LuNi5 [P6/mmm], +2% uniaxial strain along [1-100], other dimensions held
functional: GGA-PBEsol
net magnetization: 0.27 μB/atom

praseodymium cuprate (Pr$_{2}$CuO$_{4}$) [No. 139], +3.6% shear deformation between [100] and [001]
functional: GGA-PBEsol
net magnetization: 0.50 μB/atom

Ni [Fd-3m], at 4.5 GPa
functional: GGA-PBEsol
net magnetization: 0.40 μB/atom
expt.: Ni (Fm-3m) at ambient pressure: saturation moment per atom 0.606 μB (at absolute zero)

Cr$_{8}$Fe$_{15}$C$_{6}$ [No. 225]
functional: GGA-PBE
net magnetization: 0.88 μB/atom

ordered Hf$_{1.5}$Zr$_{0.5}$V [No. 227]
functional: GGA-PBE
net magnetization: 0.00 μB/atom

Ni$_{3}$Pd [No. 225], external pressure of 2.5 GPa
functional: GGA-PBEsol
net magnetization: 0.48 μB/atom
expt.: Ni0.75Pd0.25 (alloy, Fm-3m) at ambient pressure: saturation moment per atom 0.59 μB

MnPd$_{5}$Ni$_{6}$ [No. 123]
functional: GGA-PBEsol
net magnetization: 0.74 μB/atom

ScBiTi2O6 [R3]
functional: HSE
net magnetization: 0.20 μB/atom

H2MnFeO4 [Pmc21], -1% uniaxial strain along [010]
functional: r²SCAN
net magnetization: 0.12 μB/atom

Sr$_{2}$RuNbO$_{6}$ [No. 123], external pressure of 4.5 GPa
functional: GGA-PBEsol
remark: doubtful
net magnetization: 0.07 μB/atom

NaLaRuTaO$_{6}$ [No. 216]
functional: revTPSS
net magnetization: 0.10 μB/atom

ordered CuSn$_{0.5}$Ge$_{0.5}$O$_{3}$ [No. 146], external pressure of 4 GPa
functional: r²SCAN
net magnetization: 0.20 μB/atom

CaMnO3 [Pm-3m]
functional: PW91
remark: not the ground state
net magnetization: 0.60 μB/atom

CsCl-type NiMn
functional: PW91
net magnetization: 2.17 μB/atom

CuInSn$_{2}$O$_{6}$ [No. 25]
functional: LDA
net magnetization: 0.00 μB/atom

L12 MnNi3 [Pm-3m], +1% biaxial strain in the (111) plane
functional: GGA-PBEsol
net magnetization: 1.15 μB/atom
expt.: unstrained MnNi3 (Cu3Au type (L1_2), Pm-3m): saturation moment per atom 1.02 μB

Fe3NiC [Pm-3m]
functional: GGA-PBEsol
remark: doubtful
net magnetization: 1.23 μB/atom

lepidocrocite (HFeO2) [Cmcm], at 10 GPa
functional: LAK
remark: not the ground state
net magnetization: 1.25 μB/atom

CoNiZnSn [No. 99], (001) in-plane biaxial strain of -2.4%
functional: LDA
net magnetization: 0.12 μB/atom

Fe$_{2}$CO [No. 166]
functional: LDA
net magnetization: 0.91 μB/atom

LuPrSn6 [P4/mmm]
functional: r²SCAN
net magnetization: 0.33 μB/atom

Zr$_{2}$VCo$_{3}$Si$_{3}$ [No. 38], at the lattice parameters of Zr$_{2}$VRu$_{3}$Si$_{3}$
functional: RPBE
net magnetization: 0.16 μB/atom

CoCO3 [R-3c]
functional: GGA-PBEsol
net magnetization: 0.00 μB/atom

Ba$_{3}$RuMn$_{2}$O$_{9}$ [No. 160]
functional: GGA-PBEsol
net magnetization: 0.13 μB/atom

iron (Fe) [No. 229]
functional: GGA-PBEsol
net magnetization: 2.04 μB/atom
expt.: saturation moment per atom 2.221 μB

CoAl2O4 [Fd-3m], +1.2% biaxial strain in the (001) plane
functional: HSE
net magnetization: 0.00 μB/atom

FeMn$_{3}$Zn$_{4}$ [No. 123], (001) in-plane biaxial strain of +3%
functional: PBE+rVV10L
net magnetization: 1.34 μB/atom

Mn$_{3}$AlC [No. 221], external pressure of 5 GPa
functional: GGA-PBEsol
net magnetization: 0.75 μB/atom
expt.: Mn3AlC (Pm-3m) at ambient pressure: saturation moment per atom 0.726 μB (powder, 77 K, Faraday balance)

CuCo3 [P4/mmm]
functional: SCAN
net magnetization: 1.31 μB/atom

B20 manganese monosilicide, uniaxial [111] strain of +1.6%, laterally clamped
functional: LDA
net magnetization: 0.34 μB/atom
expt.: unstrained MnSi (P213): saturation moment per atom 0.2 μB (below Curie temperature)

K2OsCl4Br2 [Imm2]
functional: revTPSS
net magnetization: 0.22 μB/atom

MnNiP$_{2}$S$_{6}$ [No. 5], (001) in-plane biaxial strain of -2.4%
functional: vdW-DF-C09
net magnetization: 0.30 μB/atom